When Hg2SSe (P-4m2) is calculated with AM05, the B0 is 53 GPa.

When the (101) surface of LaRu2P2 (I4/mmm) (11.3 Å film) is calculated with PET-OMat-S (machine-learned potential), the surface energy γ is 1.48 J m-2.

When As3Ga6NPSb (P1) is calculated with r²SCAN, the DOS near EF (about ±0.4 eV) is 0.058 states/eV per atom.

Experimentally, SnS2 (P-3m1) has a formation enthalpy of -154 kJ/mol (298 K). We ran PBE on stannic sulfide (SnS2) (Fd-3m) and found that its ΔEf is -0.38 eV per atom.

When a (100)-oriented As2In3P surface (I-4m2) (6.4 Å thick layer) is calculated with r²SCAN, the VBM depth below vacuum is 5.19 eV.

When a (001)-oriented cubic sodium tetrathioantimonate surface (14.2 Å thick layer) is calculated with HSE06@PBE, the calculated lowest direct bandgap is 3.140 eV.

When ZrO2 (P21/c) is measured, the band gap is 5.5 eV. When monoclinic ZrO2 (P21/c) is calculated with HSE06@PBE, the calculated band gap is 5.55 eV.

When a (010)-oriented MnP-type palladium monogermanide surface (3.6 Å thick layer) is calculated with PBEsol, the DOS near EF (about ±0.4 eV) is 0.527 states/eV per atom.